crystal & space group & case & functional & result & measured \\
\hline
I6 Mn1 Tc1 & R3 & double counting: following, kelvin: 600 & PBEsol+DMFT at 600 K, paramagnetic & paramagnetic bandgap E_g calculated with DMFT 1.6 eV; max. long-lived local moment m_z (DMFT, PM phase) 4.8 Bohr magnetons; largest single-axis instantaneous local moment from dynamical mean-field theory 4.82 Bohr magnetons & - \\
Cs1 I5 La2 & I4/mcm & compare: mixture & RPBE against the same mixture & E_RPBE(compound) − E_RPBE(competing-phase mixture) 77 meV/atom & - \\
Au1 Rb1 S2 Zn1 & Cmme & - & HSE06 & computed min. direct gap 2.65 eV & - \\
Be1 Li1 P2 Sc1 & P3m1 & - & r2SCAN & shear elastic modulus 66 GPa; Young's modulus 159 GPa & - \\
Cs1 Ni1 O2 & I-42d & - & r2SCAN & magnetization M 0.00 μB per atom & - \\
Eu2 O6 Ta1 Ti1 & P4/mmm & - & r2SCAN & heat of formation -3.29 eV per atom & - \\
Ba2 Gd1 O6 W1 & Fm-3m & - & r2SCAN & magnetization M 0.80 μB per atom & - \\
H5 Ti4 & P-42m & - & r2SCAN & heat of formation -0.45 eV per atom & - \\
Ga4 La1 Ti2 & I4/mmm & - & r2SCAN & highest magnetic moment on any atom 0.97 Bohr magnetons; magnetisation μ_0M 0.00 T; spin polarization ratio at the Fermi energy (absolute value) 0.0 %; ferromagnetic stabilization energy relative to the lowest competing magnetic order -18 meV per magnetic atom & - \\
potassium lanthanum fluoride & P3 & no spin & PBE & mass per unit volume 4.37 g/cc; E_coh per atom 5.33 eV per atom & - \\
silver tetrafluoroaurate & I4/mcm & start: HSE06 & G0W0@HSE06 & lowest direct QP gap from one-shot GW starting from HSE06 4.00 eV; G0W0 offset of the lowest direct gap above the band gap (HSE06 starting point) 0.09 eV & - \\
YMoN3 & Pna21 & - & r2SCAN & mass per unit volume 6.19 g/cc; formation energy ΔE_cp relative to the most competing phases 43 meV/atom; E_coh per atom 5.90 eV per atom & - \\
Co1 F6 Sr1 & R-3m & - & PBE+U & mass per unit volume 4.18 g/cc & - \\
Cs1 Cu2 F5 & I41md & - & r2SCAN+rVV10 & magnetization M 0.00 μB per atom & - \\
Al2 Ba1 Ge2 & P-3m1 & - & HSE06 & computed bandgap energy 0.00 eV & - \\
LiTlO & R-3m & - & r2SCAN & heat of formation -1.30 eV per atom & - \\
lead bismuth oxybromide & I4mm & - & r2SCAN+rVV10 & computed bandgap energy 2.14 eV & PbBiO2Br (anti-ThCr2Si2 type): band gap 2.47 eV \\
Ag1 Cr1 F7 Fe1 & Cc & - & r2SCAN+rVV10 & mass per unit volume 4.67 g/cc; formation energy ΔE_cp relative to the most competing phases 11 meV/atom & - \\
Al1 Be1 C2 Sc1 & P3m1 & - & r2SCAN & magnetization M 0.00 μB per atom & - \\
Pt1 Rb2 S5 & P21/m & - & r2SCAN+rVV10 & mass per unit volume 4.17 g/cc; formation energy ΔE_cp relative to the most competing phases 68 meV/atom; E_coh per atom 3.61 eV per atom & - \\
chromium diboride & R-3m & - & r2SCAN & V/N 7.7 Å^3/atom & CrB2 (P6/mmm): volume 7.82 Å³/atom (diffraction) \\
ZrTiO4 & C2/m & - & HSE06 & V/N 13.2 Å^3/atom & - \\
Fe1 Fr1 O6 Sn2 & P-1 & - & r2SCAN & highest magnetic moment on any atom 3.88 Bohr magnetons; magnetisation μ_0M 0.00 T; ferromagnetic stabilization energy relative to the lowest competing magnetic order -11 meV per magnetic atom & - \\
Cr2 Mo1 Te6 & P3m1 & - & r2SCAN & heat of formation -0.32 eV per atom & - \\